First-principles data

LiPSe3 (space group C2/m) / r²SCAN / formation enthalpy -0.51 eV per atom
cubic La3PbN (space group Pm-3m) / PBEsol / formation enthalpy -0.99 eV per atom
LiCdBSe3 (space group Cc) / r²SCAN / formation enthalpy -0.65 eV per atom
rhombohedral Zr3NbC2N2 (space group R-3m) / r²SCAN / formation enthalpy -1.41 eV per atom
monoclinic Dy5S7 (space group C2/m) / r²SCAN / formation enthalpy -2.40 eV per atom
tetragonal Rb2TeI2Cl4 (space group I4/mmm) / r2SCAN+rVV10 / formation enthalpy -1.31 eV per atom
monoclinic Zr2GeO6 (space group C2) / r²SCAN / formation enthalpy -3.02 eV per atom
hexagonal Na4BiH (space group P-6) / r²SCAN / formation enthalpy -0.28 eV per atom
tetragonal LaAuBi2 (space group P4/nmm) / r²SCAN / formation enthalpy -0.72 eV per atom
cubic NaLi2Sb (space group Fm-3m) / r²SCAN / formation enthalpy -0.70 eV per atom
tetragonal LiFeP (space group P4/nmm) / r²SCAN / formation enthalpy -0.60 eV per atom
NaBaOsH7 (space group P1) / r²SCAN / formation enthalpy -0.45 eV per atom
triclinic Sm3(BO3)S3 (space group P-1) / r²SCAN / formation enthalpy -2.87 eV per atom
orthorhombic Li7AuN2 (space group Cmmm) / r2SCAN+rVV10 / formation enthalpy -0.44 eV per atom
β-tellurium(I) iodide (space group C2/m) / r2SCAN+rVV10 / formation enthalpy -0.08 eV per atom; vs measured: TeI (α, P-1): formation enthalpy = -7.91 kJ/mol (298.15 K, e.m.f.)
cubic chromium sesquioxide (space group Ia-3) / HSE06 / formation enthalpy -2.29 eV per atom; vs measured: Cr2O3 (trigonal, R-3c): formation enthalpy = -1141 kJ/mol
ScS (space group P63/mmc) / r2SCAN+rVV10 / formation enthalpy -2.10 eV per atom; vs measured: ScS (Fm-3m): formation enthalpy = -413 kJ/mol (powder, 298 K, mass-loss Knudsen effusion)
orthorhombic scandium oxide chloride (space group Cmcm) / r2SCAN+rVV10 / formation enthalpy -3.32 eV per atom; vs measured: ScOCl (Pmmn): formation enthalpy = -957.3 kJ/mol (298 K)
cubic potassium tetrahydridoborate (space group F-43m) / r2SCAN+rVV10 / formation enthalpy -0.43 eV per atom; vs measured: formation enthalpy = -227 kJ/mol, or -0.392 eV/atom (cubic, 298 K)
tetragonal CuNbOCl4 (space group P4/n) / r2SCAN+rVV10 / formation enthalpy -1.57 eV per atom
rhombohedral Zr2Fe3Ni (space group R-3m) / r²SCAN / formation enthalpy -0.21 eV per atom
rhombohedral Pd4H3 (space group R-3m) / r²SCAN / formation enthalpy -0.06 eV per atom
hexagonal ScRh3B2 (space group P-62m), spin polarization neglected / r²SCAN / formation enthalpy -0.71 eV per atom
cubic perovskite thallium cadmium trifluoride / r²SCAN / formation enthalpy -2.25 eV per atom
monoclinic K2SnSe3 (space group P21/c) / r2SCAN+rVV10 / formation enthalpy -1.04 eV per atom
cubic AcPt3 (space group Pm-3m) / r²SCAN / formation enthalpy -0.75 eV per atom
orthorhombic LaB2C4 (space group Cmmm) / PBE / formation enthalpy -0.26 eV per atom
cubic platinic oxide (space group Fd-3m) / r²SCAN / formation enthalpy -0.55 eV per atom; vs measured: PtO2 (phase not stated): formation enthalpy = -133.98 kJ/mol (298 K)
half-Heusler TiFeSb / r²SCAN / formation enthalpy -0.36 eV per atom
orthorhombic Ba3CuZnSb3 (space group Amm2) / r²SCAN / formation enthalpy -0.92 eV per atom
tetragonal BaCaZr2O6 (space group P42mc) / r²SCAN / formation enthalpy -3.56 eV per atom
trigonal Li7Pb2 (space group P-3m1) / r²SCAN / formation enthalpy -0.38 eV per atom